1. orthorhombic Ni5SiO4(BO3)2 (#62): r2SCAN+U site magnetic moment (max.) 1.69 μB, μ_0M_s 0.00 T, energy advantage of parallel spin alignment over the best alternative arrangement -19 meV per magnetic atom
2. hexagonal Sc6Co2Ge (#189): r²SCAN E_f -0.23 eV/atom
3. orthorhombic VCr2C2 (130) (#63), without spin polarization: PBEsol γ_surf 2.35 J m⁻²
4. hexagonal ThIr3Ga2 (#191): r²SCAN atomic volume 17.4 Å³ per atom
5. triclinic PbRuF6 (#2): r²SCAN (remark: the magnetic order is undecided) site magnetic moment (max.) 1.17 μB, μ_0M_s 0.19 T, energy advantage of parallel spin alignment over the best alternative arrangement 0.0 meV per magnetic atom
6. orthorhombic Th3B2N3 (#65): r2SCAN+rVV10 rigidity modulus 107 GPa, Young's modulus E 271 GPa
7. trigonal CuScSeS (#156): r²SCAN B0 84 GPa
8. orthorhombic Sr2GaSbS5 (#62): r²SCAN ε_elec from r2SCAN 6.06
9. tetragonal Cs2MnF5 (#123): r2SCAN+U ρ 3.97 g/cm³, decomposition energy ΔEd (compound minus competing phases) -28 meV per atom
10. cubic Zr3Cu3O (#227): r²SCAN magnetic moment 0.00 μB per atom
11. hexagonal Zr5Sn3Si (10-10) (#193): r²SCAN electron work function 4.31 eV
12. cubic Mn2FeSi (#216): r²SCAN calculated band-gap energy 0.00 eV
13. monoclinic R-116 (C2F6) (#12), (100) facet: r2SCAN+D4 γ_surf 0.07 J m⁻²
14. hexagonal scandium oxysulphide (Sc2O2S) (#194): r2SCAN+rVV10 ρ 3.81 g/cm³, decomposition energy ΔEd (compound minus competing phases) -46 meV per atom, energy of cohesion 6.83 eV/atom
15. monoclinic disulphur dinitride (S2N2) (#14): rev-vdW-DF2 lattice energy 80.4 kJ mol⁻¹
16. tetragonal BaPt2S3 (#92): r²SCAN B0 71 GPa
17. monoclinic potassium dioxide (KO2) (#15): the RPA on the spins' coupling (remark: too small to rank the orders) magnitude of the RPA energy difference between FM and the most stable non-FM spin configuration 0.6 meV per magnetic atom
18. monoclinic HgBiSb (#12): r2SCAN+rVV10 magnetic moment 0.00 μB per atom
19. GdCo2B6 (Immm): r²SCAN magnetic moment 0.00 μB per atom
20. tetragonal TiMnSb (#129): r²SCAN B0 87 GPa
21. triclinic BaBi6V4O20 (-111) (#2): r²SCAN γ_surf 0.52 J m⁻²
22. chalcopyrite AgGaS2 (I-42d): r2SCAN+rVV10 atomic volume 21.2 Å³ per atom; vs lab value: volume = 21.30 Å³/atom (diffraction)
23. rhombohedral TlY(BO3)2 (#148): HSE06 calculated smallest direct band-gap energy Eg,dir 4.72 eV, ρ 5.86 g/cm³, decomposition energy ΔEd (compound minus competing phases) 15 meV per atom
24. CrGeSbO6 (P-421m), (111) surface: r2SCAN+U (remark: may be polar) γ_surf 1.23 J m⁻²